DFT results

rhombohedral PrNdTe$_2$ in R$\bar{3}$m by r²SCAN+rVV10 → mass per unit volume 6.99 g/cm³, formation energy with respect to competing phases 0 meV atom⁻¹, D(E$_F$) 0.55 per eV per atom
monoclinic Hf$_2$TiN$_2$ in C2/m by r2SCAN meta-GGA → magnetic moment per atom 0.00 Bohr magnetons per atom
orthorhombic FeSb$_2$ in Pnnm, (011) surface plane, no spin by DFT (PBEsol) → surface energy 1.22 J m⁻²
hexagonal Nd(OH)$_3$ by HSE06 hybrid DFT (remark: without spin-orbit coupling) → assured electron DOS mass m$_{de}$ calculated with the HSE06 hybrid functional 0.58 m0, min[E$_{CB2}$(k) − E$_{CB1}$(k)] for k near the CBM (HSE06, up to 5 eV) 1.54 eV
HfSnTe3 in Fddd by r2SCAN meta-GGA → K$_0$ 26 GPa
rhombohedral NaLaCd$_2$Te$_2$S$_2$ in R$\bar{3}$m by r²SCAN+rVV10 → magnetic moment per atom 0.00 Bohr magnetons per atom
triclinic Pd$_4$Cu$_5$Ge in P$\bar{1}$ by r2SCAN meta-GGA → V/N 13.2 A^3/atom
orthorhombic GaHf$_2$SbO$_8$ in Immm by a fit to the RPA's screening (on r²SCAN's bands) → screening parameter μ 1.46 Å⁻¹
hexagonal Sc$_2$Zr$_3$Pt$_3$ in P6$_3$/mcm by r2SCAN meta-GGA → V/N 19.5 A^3/atom
cubic Lu$_2$Ni$_2$O$_7$ in Fd$\bar{3}$m, (331) surface plane, no spin by r²SCAN+U (remark: may be polar) → surface energy 1.69 J m⁻²
trigonal Sc$_3$BiAs$_2$ in P$\bar{3}$m1 by r2SCAN meta-GGA → magnetic moment per atom 0.00 Bohr magnetons per atom
tetragonal Sr$_2$La$_4$Bi$_3$O$_4$Te in P4/mmm by r2SCAN meta-GGA → heat of formation -2.48 eV per atom
MgTe3 in Im-3m by a learned potential, on a structure that the potential relaxed and DFT didn't → equilibrium volume V$_0$ from ML force field relaxation only (no DFT relaxation) 28.89 A^3/atom, MLIP formation energy (MLIP-relaxed structure, no DFT relaxation) -0.404 eV per atom, energy relative to competing phases from a machine-learning potential, on a geometry optimized with the potential but not with DFT 162 meV atom⁻¹
cubic ThCoSb in F$\bar{4}$3m by r2SCAN meta-GGA → K$_0$ 117 GPa
monoclinic Ga$_2$Se$_3$ in C2/m, (20$\bar{1}$) surface plane by r2SCAN meta-GGA → surface energy 0.11 J m⁻²
cubic Pd$_3$S$_4$ in Pm$\bar{3}$n by r2SCAN meta-GGA → heat of formation -0.13 eV per atom
hcp Al in P63/mmc, (10-10) surface by r2SCAN meta-GGA → surface energy 0.86 J m⁻² [measured: Al (fcc, Fm-3m): mean surface energy = 1.169 J/m² (polycrystal, ultrasonic measurement)]
Hf3ZrO8 in P1 by r2SCAN meta-GGA (remark: without LO-TO splitting) → top zone-centre optical mode 765 1/cm
rhombohedral ordered MgSe$_{0.5}$S$_{0.5}$ in R$\bar{3}$m, (10$\bar{1}$7) surface plane by r²SCAN+rVV10 → ionization potential (IP) 5.25 eV
trigonal Na$_2$Li$_2$Cu$_3$Ge$_2$C$_6$ in P$\bar{3}$m1 by DFT (PBEsol) → magnetic moment per atom 0.00 Bohr magnetons per atom
Ba2CeThAs4 in Imma by HSE06 hybrid DFT → theoretical minimum direct band gap 0.73 eV
BaCu2Zn9 in I41/amd, (101) surface by r2SCAN meta-GGA → WF 3.27 eV
La3Al2O7 in I4/mmm, (001) surface by r²SCAN+rVV10 → surface energy 1.13 J m⁻²
trigonal LaBiHf$_2$O$_7$ in P3$_1$21 by r2SCAN meta-GGA → V/N 14.4 A^3/atom
orthorhombic Y$_8$Pt$_8$O$_{27}$ in Pmm2, temperature: 300, grain: 50 by r2SCAN meta-GGA → r2SCAN-BTE phonon thermal conductivity at 300 K, maximised over all directions 14.68 W m⁻¹ K⁻¹, Tr(κ$_L$)/3 of the isotopically pure material at 300 K (BTE, r2SCAN functional) 13.91 W m⁻¹ K⁻¹, fractional four-phonon contribution to the inverse lifetime of heat-carrying phonons at 300 K from Boltzmann transport theory at the r2SCAN level 3.1 %, phonon mean free path at which the normalized cumulative κ$_L$ reaches 0.5 (BTE with r2SCAN, T = 300 K) 167.6 nm, κ$_L$ along a at 300 K (BTE, r2SCAN) 14.68 W m⁻¹ K⁻¹, κ$_L$ along b at 300 K (r2SCAN, phonon BTE) 13.51 W m⁻¹ K⁻¹
HfZrSe2 in P-6m2 by r²SCAN+rVV10 → magnetic moment per atom 0.00 Bohr magnetons per atom
cubic Li$_5$Cu$_{12}$Al$_{12}$ in I$\bar{4}$3m by r2SCAN meta-GGA → heat of formation -0.17 eV per atom
Y8P6N in Fm-3m by r2SCAN meta-GGA → magnetic moment per atom 0.08 Bohr magnetons per atom
tetragonal BaRh$_2$B$_2$ in I4/mmm by r2SCAN meta-GGA → V/N 17.5 A^3/atom [measured: volume = 17.24 Å³/atom (diffraction)]
orthorhombic ordered CaTa$_{0.5}$Nb$_{0.5}$O$_2$F in Pma2, temperature: 300 by HSE06 hybrid DFT → phonon thermal conductivity along c at 300 K from Boltzmann transport calculations with the HSE06 hybrid functional 15.13 W m⁻¹ K⁻¹
rhombohedral CaBiFeTiO$_6$ in R3 by r²SCAN+U → lowest zone-center optical phonon frequency 109 1/cm
rhombohedral Cr$_5$O$_{12}$ in R$\bar{3}$ by r²SCAN+U → magnetic moment per atom 0.00 Bohr magnetons per atom